DFT results

Calculations on Co4Fe5Ni [P2/m] with PET-OMat-S (machine-learned potential) yield a volume of 11.4 Å³ per atom.

Calculations on Hf3AuN [Pm-3m] (-1% biaxial strain in the (110) plane) with OFR2 yield a volume of 16.4 Å³ per atom.

With LAK, we obtain for Pt2NiAl3 [Fmmm] a volume of 16.8 Å³ per atom.

Calculations on Pb2Ca2SbBiSe [I4mm] with HSE06 yield a volume of 34.1 Å³ per atom.

Calculations on Cd3GeS3Te [Amm2] with PBEsol yield a volume of 25.3 Å³ per atom.

With HSE06, we obtain for Li2Sc2SiS6 [Cc] a volume of 21.9 Å³ per atom.

With PBEsol, we obtain for monoclinic ZnWO4 (+2% biaxial strain in the (010) plane) a volume of 11.2 Å³ per atom. Experimentally, unstrained ZnWO4 (P2/c) has a volume of 11.03 Å³/atom (diffraction).

Calculations on ZrNiGe [Pnma] (+1% uniaxial strain along [010]) with MACE-MPA-0 (machine-learned potential) yield a volume of 15.9 Å³ per atom.

With vdW-DF3-opt2, we obtain for SiTe [C2] (+0.5% uniaxial strain along [100]) a volume of 30.6 Å³ per atom.

With LDA, we obtain for BaY2O2 [I4/mmm] a volume of 26.3 Å³ per atom.

Calculations on Rn [Im-3m] (at 1.5 GPa) with rVV10 yield a volume of 51.7 Å³ per atom.

With PBEsol, we obtain for Au4In3Sn3 [P2/c] a volume of 23.3 Å³ per atom.